Calculated properties

We ran TPSSh on scheelite-type BaMoO4 [I41/a] and found that its calculated direct band gap is 5.106 eV. As measured, it has an optical gap of 4.5 eV (scheelite, powder, ball-milled 5 h at 500 rpm, crystallite size 24 nm, UV-Vis absorption). When ordered Ga$_{0.5}$Al$_{0.5}$N [P4/mmm, No. 123] (at 12 GPa) is calculated with HSE06, the lowest q = 0 optical phonon frequency ν$_{opt}$ (minus sign if imaginary) is 249.7 cm^-1. When Sc$_{4}$Au$_{3}$Al [R-3m, No. 166] (at 3 GPa) is calculated with r²SCAN (remark: without LO-TO splitting), the highest optical phonon frequency at Γ is 296 cm^-1. We ran LDA (VWN) on Pt$_{2}$AgGa$_{2}$ [P-3m1, No. 164] and found that its density of states within about 0.2 eV of the Fermi energy is 0.342 states/eV per atom. We ran HSE06 on CaPtSiGe$_{2}$ [I4mm, No. 107] ((110)-plane biaxial strain: +1.2%) and found that its volume is 19 Å3/atom. We ran HSE06 on RbBrF$_{2}$ [P6$_{3}$/mmc, No. 194] and found that its calculated E$_{gap}$ is 4.6 eV. We ran MACE-MPA-0 (machine-learned potential) on Ti4Cr4C3N [I4mm] and found that its transverse acoustic velocity v$_{T}$ in polycrystalline form is 5.110 km s⁻¹ and its elastic-constant Debye temperature T$_{D}$ is 764.1 K. We ran MS0 on TiVGe [P4/nmm, No. 129] and found that its E$_{form}$ is -0.7 eV/atom. When HfSTe [P3m1] is calculated with rVV10, the calculated density is 6.889 g/cm³, the mean distance to the closest neighbouring atom is 2.686 angstrom, the unit cell dimension a is 3.837 angstrom, the c-axis lattice parameter is 12.79 angstrom and the mean bond length between the Hf site and its 6 nearest neighbours is 2.746 angstrom. We ran HSE06 on TiRuIrAl [F-43m, No. 216] and found that its calculated E$_{gap}$ is 0.9 eV. When α-quartz SiO2 [P3221] (+1% biaxial strain in the (0001) plane) is calculated with r²SCAN (remark: without LO-TO splitting), the highest optical phonon frequency at Γ is 1165 cm^-1. In experiments on unstrained SiO2 (P3221), the highest zone-centre phonon is 1157 cm⁻¹ (1.5 K, infrared reflectivity fit). When TiGaN2 [R3m] is calculated with PET-OMat-S (machine-learned potential), the volume is 12 Å3/atom.